α-MoSi2: calculated and measured properties

### Formation energy
| source | value | notes |
|---|---|---|
| DFT-LDA | -0.578 eV/atom | calculated |
| PBE+D3 | -0.627 eV/atom | calculated |
| rev-vdW-DF2 | -0.468 eV/atom | calculated |
| HSE06 hybrid DFT | -0.553 eV/atom | calculated |
| r2SCAN meta-GGA | -0.471 eV/atom | calculated |
| PBE0 | -0.572 eV/atom | calculated |
| GGA-PBEsol | -0.604 eV/atom | calculated |
| PET-OMat-S (machine-learned potential) | -0.489 eV/atom | calculated |
| the RPA on formation and cohesion (on PBEsol's orbitals) | -0.46 eV/atom | calculated |
| optB88-vdW | -0.337 eV/atom | calculated |
| GGA-PBE | -0.494 eV/atom | calculated |
| PET-MAD (a learned potential that was trained on r2SCAN), at its own relaxed structure and not DFT's | -0.466 eV/atom | calculated |
| MACE-MPA-0 (a learned potential that was trained on PBE), at its own relaxed structure and not DFT's | -0.507 eV/atom | calculated |
| optB86b-vdW | -0.473 eV/atom | calculated |
| expt. | -131.8 kJ/mol, or -0.4553 eV/atom | formation enthalpy, tetragonal, 298 K |
| expt. | -137.1 kJ/mol, or -0.4736 eV/atom | formation enthalpy, 298 K, combustion calorimetry |
| expt. | -131.4 kJ/mol, or -0.454 eV/atom | formation enthalpy, 298 K |

### Melting point
| source | value | notes |
|---|---|---|
| PET-MAD corrected by r2SCAN, by thermodynamic integration | 2312 K | calculated |
| expt. | 2293 K | - |
| expt. | 2050 °C, or 2323 K | C11b, MoSi2 type |
| expt. | 1980 °C, or 2253 K | incongruent, dissociates into Mo5Si3 |
| expt. | 2030 °C, or 2303 K | tetragonal, approximate |

### Young's modulus
| source | value | notes |
|---|---|---|
| r2SCAN+D3 | 472 GPa | calculated |
| PBE0 | 482 GPa | calculated |
| PET-OMAD-S (machine-learned potential) | 377 GPa | calculated |
| DFT-LDA | 454 GPa | calculated |
| SCAN | 441 GPa | calculated |
| HSE06 hybrid DFT | 474 GPa | calculated |
| r2SCAN0 | 503 GPa | calculated |
| WC | 431.4 GPa | calculated |
| r2SCANh | 475 GPa | calculated |
| r2SCAN meta-GGA | 454 GPa | calculated |
| GGA-PBEsol | 443.7 GPa | calculated |
| HSEsol | 490 GPa | calculated |
| CHGNet 0.3.0 (machine-learned potential) | 115.1 GPa | calculated |
| vdW-DF3-opt2 | 422 GPa | calculated |
| expt. | 405 GPa | ceramic, sintered, approximately 5% porosity |
| expt. | 440 GPa | at room temperature |
| expt. | 407 GPa | - |